First-principles data

With r²SCAN, we obtain for PbLi2GeS4 (space group #121) a density of 4.18 g/cm³, an energy above competing phases of -14 meV/atom and a cohesive energy of 3.66 eV/atom. Measurements on it find a density of 4.244 g/cm³ (tetragonal, 173 K, calculated from X-ray cell).

With r²SCAN, we obtain for Pt4Ce3 (space group #148) (spin-paired calculation) a theoretical band gap of 0.0 eV.

With r²SCAN+U, we obtain for V3NaO7 (space group #59) a bulk modulus of 46 GPa.

Calculations on a (210) slab of Be4Co (space group #87) (spin-paired calculation) with r²SCAN yield a work function of 4.7 eV.

Calculations on GaY3O6 (space group #36) with PBE0 yield an electronic permittivity of 3.64, a lowest optical vibration at Γ of 94 cm⁻¹ and a highest vibration at Γ, with the longitudinal shift of 701 cm⁻¹.

With r²SCAN+rVV10, we obtain for a (10-12) slab of PtCaP (space group #194) a surface energy of 1.1 J/m².

Calculations on Bi2GeTe4 (space group #166) with vdW-DF-cx yield a volume of 32 Å³ per atom. When it is measured, the volume is 29.61 Å³/atom (diffraction).

With r²SCAN, we obtain for antiperovskite Ni3MgC (remark: the magnetic order is undecided) a largest atomic moment of 0.16 μB, a magnetisation of 0.12 T, a size of the spin polarisation at Fermi level of 65 % and a lead of parallel spins over the best other order of 1 meV per magnetic atom.

Calculations on Ba2ZnWO6 (space group Fm-3m) with derived from AMSET without the carriers' screening of phonons (r²SCAN's bands fitted to HSE06's, with spin-orbit coupling), and from the phonons' Boltzmann equation (r²SCAN+U) yield a peak figure of merit with electrons at 600 K for the lattice scaled from 300 K of 0.0875.

Calculations on Zn2GeS4 (space group I-42m) with ensemble Monte Carlo (on r²SCAN's valleys corrected by HSE06) yield a fall of the electrons' velocity between the field of its maximum and twice that field of 25 %, a maximum drift velocity of electrons of 1.11 10⁷ cm/s, a field at which electrons reach 90% of their maximum velocity of 62 kV/cm, an electron mobility along the field by Monte Carlo of 240 cm²/(V s), a field at the electrons' peak velocity of 89 kV/cm and a mean energy of electrons at 100 kV/cm of 0.149 eV.

With r²SCAN, we obtain for BeCuPd2 (space group #123) a theoretical band gap of 0.0 eV.

With r²SCAN+rVV10, we obtain for NbSr2O4 (space group #139) a contrast of the reflectance between polarisations at 633 nm of 8 points.

With r²SCAN+rVV10, we obtain for Bi2MnS4 (space group C2/m) a theoretical band gap of 1.2 eV.

Calculations on Na3NiO3 (space group P-1) with r²SCAN yield a net moment of 0.0 μB per atom.

Calculations on Sc3ZrO (space group R3m) with r²SCAN yield a volume of 19 Å³ per atom.

Calculations on GaCd2CuTe4 (space group #121) with r²SCAN yield a lattice thermal conductivity along a at 300 K by the Boltzmann equation in r2SCAN of 4.51 W/(m K), a lattice thermal conductivity along b at 300 K by the Boltzmann equation in r2SCAN of 4.51 W/(m K), a lattice thermal conductivity along c at 300 K by the Boltzmann equation in r2SCAN of 4.11 W/(m K), a free path beyond which half of the heat is carried at 300 K by the Boltzmann equation in r2SCAN of 100.2 nm, a mean lattice thermal conductivity with one isotope of each element at 300 K by the Boltzmann equation in r2SCAN of 4.43 W/(m K) and a share of the heat-carrying phonons' scattering that is by four-phonon collisions at 300 K by the Boltzmann equation in r2SCAN of 17.0 %.

Calculations on chalcopyrite BeGeAs2 with HSE06 yield a lattice thermal conductivity in its best direction at 300 K by the Boltzmann equation in HSE06 of 50.96 W/(m K).

Calculations on Sc5TeS5 (space group #12) with r²SCAN yield a density of 3.74 g/cm³, an energy above competing phases of 135 meV/atom, a cohesive energy of 5.31 eV/atom and a states at Fermi level of 0.46 per eV per atom.

Calculations on Bi2OS2 (space group #129) with r²SCAN+rVV10 yield a volume of 22 Å³ per atom.

Calculations on In2SiO5 (space group #15) with HSE06 yield a theoretical least direct gap of 3.55 eV, a density of 5.62 g/cm³ and an energy above competing phases of 16 meV/atom.

Calculations on AuKSe2 (space group #127) with AMSET without the carriers' screening of phonons (r²SCAN's bands fitted to HSE06's, with spin-orbit coupling) yield a share of polar phonons in the pure crystal's scattering of holes at 600 K of 96 %, a ratio of the best axis's peak power factor with holes at 600 K by AMSET to the worst axis's at that doping of 1.5, a peak power factor with holes at 600 K by AMSET along the best axis of 10.8 μW/(cm K²), a conductivity with 10¹⁹ holes per cm³ at 600 K by AMSET of 7 S/cm and a mobility with 10¹⁹ holes per cm³ at 600 K by AMSET of 4 cm²/(V s).

Calculations on Cu3TaTe2Se2 (space group Cmm2) (temperature: 300) with PBEsol yield a lattice thermal conductivity along c at 300 K by the Boltzmann equation in PBEsol of 4.39 W/(m K).

Calculations on Fe3CrV4O16 (space group C2) with PBEsol+DMFT at 600 K with no U on the anions, paramagnetic, at long wavelengths yield a long-wave refractive index by DMFT of 2.376.

Calculations on Tl2Mn2O7 (space group Fd-3m) with r²SCAN, with independent particles yield a film's extinction coefficient k at 365 nm of 2.08 and a film's refractive index n at 365 nm of 3.34.

Calculations on ordered CsTe0.5Se1.5 (space group #14) with AMSET without the carriers' screening of phonons (r²SCAN's bands fitted to HSE06's, with spin-orbit coupling) yield a mobility of holes at 600 K by AMSET of 0.0 cm²/(V s), a peak power factor with holes at 600 K by AMSET of 0.5 μW/(cm K²), a Seebeck coefficient with 10¹⁹ holes per cm³ at 600 K by AMSET of 479 μV/K, a peak figure of merit with holes at 600 K for an assumed lattice of 0.03, a mobility of holes at 600 K by AMSET along the second-best axis of 0.0 cm²/(V s) and a rate at which polar phonons scatter holes in the pure crystal at 600 K of 912.0 per ps.

With r²SCAN+U+V (U and V by linear response), we obtain for crednerite MnCuO2 (element: Mn) a largest moment of an atom by r2SCAN+U+V of 3.51 μB.

With HSE06, we obtain for InYBa2Se5 (space group #36) a least vertical distance from the electrons' band to the next, near its edge, in HSE06, up to 5 eV of 0.54 eV.

With anisotropic Eliashberg theory in r²SCAN, we obtain for In3GeO6 (space group R-3) a superconducting temperature by anisotropic Eliashberg theory in r2SCAN of 0.0 K.

Calculations on elpasolite CrNaK2F6 with r²SCAN+U yield an energy of formation of -3.2 eV per atom.

Calculations on SnScNaO4 (space group #26) with HSEsol yield a volume of 12 Å³ per atom.

Calculations on ZnCu2GeSe2S2 (space group #31) with HSE06 yield a theoretical band gap of 1.4 eV. Experimentally, ZnCu2GeSe2S2 (alloy, I-4) has a band gap of 1.69 eV (film, external quantum efficiency edge).

With r²SCAN+rVV10 with independent particles and r²SCAN+rVV10's gap, at 589 nm, we obtain for NaGeN (space group #186) (gap: own, wavelength: 589, thickness: 500) a refractive index at 589 nm, if that lies below the direct gap of 2.84 and a birefringence at 589 nm, if that lies below the direct gap of 0.331.